Calculated properties

formula  symmetry  system  functional  result  lab value
VNbC₂  No. 187  N at the C position, 1 of 18 replaced  GGA-PBEsol  lattice constant a 2.928 Å; lattice constant c 5.482 Å; mean distance from the doped site to its 6 nearest neighbours 2.169 Å; change in volume per atom -0.426 %  -
Ta₂WMoSi₈  No. 35  -  r²SCAN  lattice constant a 4.594 Å; lattice constant b 7.962 Å; lattice constant c 9.159 Å  -
Sn₂GeSi₃N₈  No. 5  In at the Si position (site 1 of 2), 1 of 6 replaced  GGA-PBE  lattice constant a 9.968 Å; lattice constant b 6.905 Å; lattice constant c 7.062 Å; mean distance from the doped site to its 4 nearest neighbours 2.117 Å; change in volume per atom 4.746 %  -
Ti₂CN  No. 166  -  LDA  lattice constant a 2.983 Å; lattice constant c 14.64 Å  -
Hf3ZrO8  Pmm2  Ta substituting for Hf (site 2 of 2), 1 in 6  GGA-PBE  lattice constant a 3.596 Å; lattice constant b 7.205 Å; lattice constant c 5.229 Å; mean distance from the doped site to its 4 nearest neighbours 2.008 Å; change in volume per atom -0.145 %  -
SnO  Pmn21  -  PBE+D3(BJ)  lattice constant a 3.351 Å; lattice constant b 5.723 Å; lattice constant c 3.867 Å; density 6.032 g/cm³; mean distance to the nearest neighbour 2.153 Å; mean spacing of the layers 5.723 Å  SnO (tetragonal, PbO (red) type, P4/nmm): density = 6.25 g/cm³
Cs₂Hg₃S₄  No. 72  -  GGA-PBEsol  lattice constant a 6.296 Å; lattice constant b 11.56 Å; lattice constant c 14.19 Å  a = 6.278, b = 11.601, c = 14.431 Å (293 K, diffraction, on the paper's own axes)
Ta₃TiC₄  No. 221  P at the C position (next to 6 Ta), 1 of 16 replaced  r²SCAN  lattice constant a 4.480 Å; mean distance from the doped site to its 6 nearest neighbours 2.399 Å; change in volume per atom 3.242 %  -
Rh₄SbAs  No. 166  P at the As position, doped with 14.3% phosphorus  GGA-PBEsol  lattice constant a 4.109 Å; lattice constant c 20.15 Å; mean distance from the doped site to its 8 nearest neighbours 2.409 Å; change in volume per atom -0.631 %  -
SnSiGe₂  No. 12  -  GGA-PBE  lattice constant a 13.89 Å; lattice constant b 4.166 Å; lattice constant c 7.229 Å; density 4.709 g/cm³; mean distance to the nearest neighbour 2.490 Å; β of the conventional cell 99.92 °  -
MgCdSSe  No. 160  -  GGA-PBEsol  lattice constant a 4.157 Å; lattice constant c 20.25 Å; density 4.072 g/cm³; mean distance to the nearest neighbour 2.493 Å; shortest distance between two atoms 2.442 Å  -
HfSSe  No. 156  -  PBE+D3(BJ)  lattice constant a 3.662 Å; lattice constant c 5.933 Å; density 6.977 g/cm³; mean distance to the nearest neighbour 2.583 Å; mean spacing of the layers 5.933 Å  -